DFT results

| Crystal | Symmetry | System | Functional | Remark | Result | measured |
|---|---|---|---|---|---|---|
| PbSnSSe | R3m | - | PET-OMAD-S (machine-learned potential) | - | bulk modulus 53 GPa | - |
| ordered PbHf0.5Ti0.5O3 | P4/mmm | at 2.5 GPa | GGA-PBE | - | change in volume -1.456 % | - |
| AlCuC2O6 | R-3 | +1.5% biaxial strain in the (0001) plane | GGA-PBEsol | without LO-TO splitting | top optical phonon 1399 cm⁻¹ | - |
| ZrHf5N6 | P2/m | - | PET-OMat-S (machine-learned potential) | - | lowest optical phonon at the zone centre (negative if imaginary) 102.6 cm⁻¹ | - |
| La2O3 | P-3m1 | +1.2% biaxial strain in the (10-10) plane | HSE06@PBE | - | computed band gap 5.68 eV | unstrained La2O3 (P-3m1): band gap = 5.4 eV (single crystal, optical absorption edge) |
| WVO5 | Pmma | - | PET-OMat-S (machine-learned potential) | - | shear modulus (Hill average) 105.6 GPa; Young's modulus (Hill average) 272.3 GPa; Poisson's ratio (Hill average) 0.290; longitudinal speed of sound in a polycrystal 7.482 km/s; transverse speed of sound in a polycrystal 4.071 km/s; elastic Debye temperature 595.2 K | - |
| ordered Sn0.5Ge0.5O2 | P21/c | +3% biaxial strain in the (001) plane | LDA | - | hole mass (harmonic mean over directions) 3.319 m_e | - |
| PbCa3F8 | P4/mmm | - | GGA-PBE | - | hole mass (harmonic mean over directions) 3.103 m_e; shear modulus (Hill average) 32.28 GPa; Young's modulus (Hill average) 84.51 GPa; elastic constant C11 110.4 GPa; elastic constant C12 62.68 GPa | - |